With DFT (PBEsol), we obtain for ScAg5 (P4/mmm) a V/N of 17.5 Å3/atom.

With DFT (PBEsol), we obtain for PbMgSeTe (R3m) a wavenumber of the lowest-lying optical phonon at the Brillouin zone centre (negative if imaginary) of 64.04 cm-1.

Calculations on Ti₆Cd₂Cu (Fmmm) with AM05 (remark: doubtful: it includes the strain energy of another functional's geometry) yield an energy of mixing ΔE_mix (reference states: Ti₂Cd and Ti₂Cu, both in space group I4/mmm) of 37.53 meV per atom.

Calculations on RbAgTiF₆ (P312) with DFT (PBEsol) yield a V/N of 18.8 Å3/atom.

Calculations on Ti₃InB₄ (Pmmm) with MACE-MPA-0 (machine-learned potential) yield a wavenumber of the lowest-lying optical phonon at the Brillouin zone centre (negative if imaginary) of 134.5 cm-1.

With r²SCAN+D3(BJ), we obtain for ordered PtS₀.₇₅Se₁.₂₅ (P3m1) ((0001) biaxial strain, ε∥ = +3%, ε⊥ = 0) (remark: doubtful: the gap is so narrow that the bands may be crossed or inverted) a calculated direct band gap of 0.559 eV.

With HSE06 hybrid DFT, we obtain for AgBa₂Br₅ (C2/c) a calculated direct band gap of 3.649 eV.

With DFT (PBEsol), we obtain for L12 TaRh₃ ([110]–[001] shear strain: +2.25%) (remark: without LO-TO splitting) a highest-frequency Γ mode without LO–TO splitting of 240 cm-1.

With MACE-MPA-0 (machine-learned potential), we obtain for In₄NAs₃ (Amm2) ((001) biaxial strain, ε∥ = -2.25%, ε⊥ = 0) (remark: without LO-TO splitting) a highest-frequency Γ mode without LO–TO splitting of 436 cm-1.

With HSE06+D3, we obtain for As₂S₂Se (R-3m) (keeping the Sb₂S₂Se lattice) an average nearest-neighbour interatomic distance of 2.614 Å and a mean bond length between the As site and its 6 nearest neighbours of 2.699 Å.

Calculations on Sn₅C₃Ge₂ (I-4m2) with DFT (PBEsol) yield a wavenumber of the lowest-lying optical phonon at the Brillouin zone centre (negative if imaginary) of 33.34 cm-1.

Calculations on ZrIr2Ga (I4/mmm) with DFT-LDA yield a calculated electronic band gap of 0.00 eV.

With PET-OMAD-S (machine-learned potential), we obtain for NaSrAs (F-43m) a formation energy from the elements of -0.84 eV atom⁻¹.

With r2SCAN meta-GGA, we obtain for Ta2WNi (P4/mmm) a lattice parameter a of 3.216 Å, a c of 6.040 Å, a calculated density of 16.07 g/cm3 and an average nearest-neighbour interatomic distance of 2.720 Å.

With LDA (VWN), we obtain for Ti2CuAg3 (P-6m2) (+1.5% biaxial strain in the (11-20) plane) a calculated electronic band gap of 0.00 eV.

With r2SCAN meta-GGA, we obtain for Sc2GeSe (P63/mmc) (on the lattice of Sc2GeTe) a wavenumber of the lowest-lying optical phonon at the Brillouin zone centre (negative if imaginary) of 53.68 cm-1.

With HSE06 hybrid DFT, we obtain for MgP₄ (P2₁/c) a V/N of 19.5 Å3/atom. Measurements on it find a volume of 19.46 Å³/atom (diffraction).

With PBEsol+DMFT, we obtain for NaVNiAs2 (I-4m2) a largest local d moment surviving at long times in the paramagnet of 0.331 Bohr magnetons, a largest instantaneous d-shell magnetic moment of 1.925 Bohr magnetons and an effective mass enhancement of 1.368.

With HSE06 hybrid DFT, we obtain for Ba₂Lu₂O₅ (P4/mmm) (-1.5% isotropic strain within the (001) plane) a calculated direct band gap of 3.432 eV.

Calculations on Ba₂PdAgC (P4/mmm) with r2SCAN meta-GGA yield a formation energy from the elements of -0.12 eV atom⁻¹.

With PET-OMat-S (machine-learned potential), we obtain for Ta2TiMo3 (P4/mmm) an elastic modulus C44 of 12.29 GPa, a polycrystalline Poisson's ratio ν (Hill average) of 0.430, a longitudinal sound velocity vl (polycrystalline) of 4.501 km s⁻¹, a polycrystalline shear wave velocity of 1.579 km s⁻¹ and a Debye characteristic temperature from elastic data of 209.8 K.

With DFT (PBEsol), we obtain for Zn₆TiO₈ (Fm-3m) (remark: without LO-TO splitting) a highest-frequency Γ mode without LO–TO splitting of 608 cm-1.

Calculations on Ti₃P₄ (Pnma) with HSE06 hybrid DFT yield a calculated electronic band gap of 0.00 eV.

Calculations on ordered Ba₀.₅Sr₀.₅PtAs (P-3m1) with MACE-MPA-0 (machine-learned potential) yield a formation energy from the elements of -1.00 eV atom⁻¹.

With HSE06 hybrid DFT, we obtain for MnPd₂Pb (Fm-3m) a formation energy from the elements of -0.54 eV atom⁻¹.

With r²SCAN+rVV10, we obtain for ScPt₂Ni (Cmmm) a V/N of 14.6 Å3/atom.

Calculations on BaMg₂Sb₂ (C2/c) with HSE06 hybrid DFT (remark: doubtful: it includes the strain energy of another functional's geometry) yield a formation energy from the elements of -0.83 eV atom⁻¹.

With HSE06 hybrid DFT, we obtain for Cs₃CuF₆ (P-1) a largest Cs–ligand distance in the first coordination shell of 3.361 Å.

Calculations on W₂NbSb (P4₂/mmc) with r2SCAN meta-GGA yield a calculated density of 14.12 g/cm3, an average nearest-neighbour interatomic distance of 2.642 Å, a lattice parameter a of 5.158 Å, a c of 5.149 Å and a mean bond length between the W site and its 14 nearest neighbours of 2.994 Å.

With DFT-LDA, we obtain for B3 BeSe a V/N of 16.5 Å3/atom.

Calculations on ordered Co₂Si₀.₅Ge₀.₅ (P4/mmm) with r2SCAN meta-GGA (remark: doubtful) yield a net magnetization of 0.46 μB/atom.

With HSEsol, we obtain for HfNb (P2₁/m) a calculated electronic band gap of 0.00 eV. When HfNb (phase not stated) is measured, the band gap is 0 eV (a metal, no gap).